Calculated properties

Experiment gives PtS2 (P-3m1) a highest zone-centre phonon of 343 cm⁻¹ (film, Raman). With PBE+D3(BJ), we obtain for trigonal platinum disulfide (PtS₂) (P3̄m1, No. 164) (biaxially strained by +1% in the (0001) plane) (remark: without LO-TO splitting) a highest zone-center phonon frequency of 325 cm⁻¹. In experiments on unstrained Ta2O5 (Amm2), the band gap is 4.0 eV (powder, diffuse reflectance). With HSE06@PBE, we obtain for orthorhombic tantalum pentoxide (Ta₂O₅) (Cmmm, No. 65) (+1% (001) biaxial strain, out-of-plane dimension fixed) a theoretical smallest direct gap of 4.566 eV. Calculations on tetragonal hafnium titanate (HfTiO₄) (I4̄m2, No. 119) with PBEsol yield a mean electron effective mass of 0.79 electron masses. With PBE+D4, we obtain for tetragonal Ga₂AlNAs₂ (I4̄m2, No. 119) (remark: doubtful) an elastic constant C44 of 52.94 GPa, a Poisson's ratio (Hill average) of 0.281, a Vickers hardness (empirical estimate) of 6.967 GPa, a longitudinal speed of sound in a polycrystal of 5.553 km/s, a transverse speed of sound in a polycrystal of 3.064 km/s and an elastic Debye temperature of 383.7 K. Calculations on trigonal LiBSe₂ (P3m1, No. 156) (+3% (0001) biaxial strain, out-of-plane dimension fixed) with LDA yield a lowest optical phonon at the zone centre (negative if imaginary) of 21.36 cm⁻¹. Calculations on tetragonal NaLaHf₂O₆ (P4/mmm, No. 123) with MACE-MPA-0 (machine-learned potential) yield a formation energy of -3.42 eV per atom. Calculations on MgCuAl4O8 (F-43m) with PBEsol yield a volume of 9.5 Å³ per atom. Calculations on trigonal In₃AlGa₂P₆ (P31m, No. 157) (biaxially strained by -2% in the (0001) plane) with PBEsol yield a lowest optical phonon at the zone centre (negative if imaginary) of 60.75 cm⁻¹. With PBE, we obtain for orthorhombic CuAlAsBr (I2₁2₁2₁, No. 24) a longest distance from Al to its first shell of neighbours of 2.528 Å. Calculations on orthorhombic MgZn₃O₄ (Amm2, No. 38) (uniaxial [010] strain of -3%, laterally clamped) with PBE yield a static dielectric constant of 8.3. With SCAN, we obtain for Hf2SiRuN4 (Pmmm) a density of states within about 0.2 eV of the Fermi level of 0.179 states/eV per atom, a spin polarisation near the Fermi level of 44.77 % and a largest spin moment on one atom of 1.252 μB. In experiments on Ba2ZrTiO6 (alloy, Pm-3m) at ambient pressure, the band gap is 3.3 eV (diffuse reflectance). With SCAN, we obtain for cubic Ba₂ZrTiO₆ (Fm3̄m, No. 225) (under 5 GPa) a theoretical band gap of 2.83 eV.